First-principles data

In the lab, SiO2 (phase not stated) shows a formation enthalpy of -910.7 kJ/mol (298 K). At the PBE level, silicon(IV) oxide (space group Ima2) (remark: doubtful: it includes the strain energy of another functional's geometry) shows a formation energy of -2.80 eV per atom.

According to PBE, ZrTi3N4 (space group R-3m) has a volume of 10.2 Å³ per atom.

At the PBE+D3(BJ) level, ScB5P6 (space group Amm2) shows a volume of 15.5 Å³ per atom.

According to LDA, ordered ZrGa1.5Al1.5 (space group P-4m2) has a density of states within about 0.2 eV of the Fermi level of 0.451 states/eV per atom.

According to r2SCAN, AgGaSeTe (space group P4/mmm) has a formation energy of -0.19 eV per atom.

According to r2SCAN, ordered In0.4Al0.6P0.8As0.2 (space group R3m) has a mean electron effective mass of 0.35 electron masses.

As measured, unstrained Y2GeO5 (C2/c) has a volume of 14.09 Å³/atom (300 K, diffraction). According to PBEsol, yttrium oxyorthogermanate (space group C2/c) (biaxial ε_∥ = -2.4%, (100) plane) has a volume of 13.4 Å³ per atom.

According to PET-OMAD-S (machine-learned potential), InGa3O6 (space group Cm) (at 9 GPa) has a volume of 10.4 Å³ per atom.

According to PBEsol, CsKAgAuCl6 (space group P42/mmc) has a volume of 25.9 Å³ per atom.

According to MS2, CaGeSn2O6 (space group P4/mmm) has a volume of 12.9 Å³ per atom.

According to r2SCAN, Bi4O4TeSe (space group Cmmm) (uniaxial strain ε = +1% along [010]) has a longest distance from Te to its first shell of neighbours of 3.940 Å and a mean transverse strain of -0.188 %.

At the PBEsol level, Pb2HfSnO6 (space group Pmm2) (+1% biaxial strain in the (010) plane) shows a computed smallest direct gap of 2.657 eV.

According to RPBE, Co2NiAl (space group I4/mmm) (strained +2.25% in shear between [100] and [001]) has a density of states within about 0.2 eV of the Fermi level of 1.123 states/eV per atom, a mean Fermi velocity of 2.353 10⁵ m/s, a spin polarisation near the Fermi level of -69.18 % and a largest spin moment on one atom of 1.293 μB.

According to PBE, ZrTaSiGe (space group Pmmm) (at 8 GPa) has a volume of 16.7 Å³ per atom.

According to r2SCAN, W2MoReS8 (space group P3m1) has a density of states within about 0.4 eV of the Fermi level of 0.237 states/eV per atom.

At the PBE+D3(BJ) level, HfVPtTe6 (space group P3m1) (biaxial ε_∥ = +0.75%, (0001) plane) shows a strain normal to the (0001) plane of -0.584 %.